First-principles data

Formula; Symmetry; Case; Functional; Remark; Result; experiment
Pd5Rh6; P-1, no. 2; -; DFT (r2SCAN); -; volume 14.3 Å³/atom; -
CoW15B16 (331); C2, no. 5; no spin; DFT (r2SCAN); -; surface energy 2.62 J/m2; -
Nd5Ge3C; P63/mcm; (0001) surface; DFT (r2SCAN); -; surface energy 0.78 J/m2; -
famatinite Cu3SbS4; I-42m, no. 121; -; r²SCAN+rVV10; -; "elongation of the equilibrium shape 1; flatness of the equilibrium shape 1.04; share of the equilibrium shape on its main form of face 48 %; mean surface energy of the equilibrium shape 0.49 J/m²; formation energy of a 5 nm particle -0.234 eV per atom; sphericity of the equilibrium shape 0.93"; -
Ir7Lu; Fm-3m, no. 225; -; DFT (r2SCAN); -; volume 14.9 Å³/atom; -
ZnTlAsO4; P21, no. 4; -; DFT (r2SCAN); -; "density 6.02 g/cm³; energy above competing phases -31 meV/atom; cohesive energy 3.97 eV/atom"; -
Ti3Pb2O8; C2/m, no. 12; -; r²SCAN+U; -; formation energy -2.71 eV/atom; -
FeMgP4O12; C2/c, no. 15; -; r²SCAN+U; -; bulk modulus 69 GPa; -
VCl3·6H2O; P21/c, no. 14; -; r²SCAN+rVV10; the magnetic order is undecided; "largest atomic moment 1.53 μB; magnetisation 0.10 T; lead of parallel spins over the best other order 0.0 meV per magnetic atom"; -
Ni2Te4Br; C2/m, no. 12; -; r²SCAN+rVV10; -; volume 24.6 Å³/atom; -
TiCa16Ge15N32 (100); I-4, no. 82; -; DFT (r2SCAN); perhaps lowered by a distortion; surface energy 2.31 J/m2; -
CsSbClF3; Pbca, no. 61; -; DFT (r2SCAN); -; "density 4.08 g/cm³; energy above competing phases 11 meV/atom; cohesive energy 3.64 eV/atom"; CsSbClF3 (I-42m): density 3.98 g/cm³ (single crystal)
W3I7; C2/c, no. 15; -; DFT (r2SCAN); -; formation energy -0.25 eV/atom; -
α-SnO; -; -; DFT (r2SCAN); -; magnetic moment 0.00 μB/atom; -
LaSi3N5; P212121, no. 19; -; DD-r²SCANH with spin-orbit coupling; -; calculated band gap 5.39 eV; optical gap 4.5 eV (as the onset of absorption, at an unstated temperature, by diffuse reflectance)
GaIr2Ba3; P21/c, no. 14; -; DFT (r2SCAN); -; volume 32.3 Å³/atom; -
Ta2Cr; I4/mmm; -; r²SCAN+rVV10; -; bulk modulus 215 GPa; -
Pt4BaAs6; C2/c, no. 15; temperature: 300; DFT (r2SCAN); -; lattice thermal conductivity along c at 300 K by the Boltzmann equation in r2SCAN 8.35 W/(m K); -
Ta2NbOs; Fm-3m; (110) surface; RPBE; -; adsorption energy of CO by RPBE -2.08 eV; -
RhRu; Pmma, no. 51; -; DFT (r2SCAN); -; "shear modulus 141 GPa; Young's modulus 368 GPa"; -
In3Mg (111); Pm-3m, no. 221; -; r²SCAN+rVV10; -; surface energy 0.56 J/m2; -
Ba3P6O6N8; P-3, no. 147; face: (0 0 1); a search for surface states (r²SCAN); -; calculated reach of filled surface states into the gap 0.00 eV; -
Mo2Si; I4/mcm, no. 140; -; DFT (r2SCAN); -; formation energy -0.32 eV/atom; -
LuAsSe (100); Pnma, no. 62; -; r²SCAN+rVV10; -; ionization potential 5.86 eV; -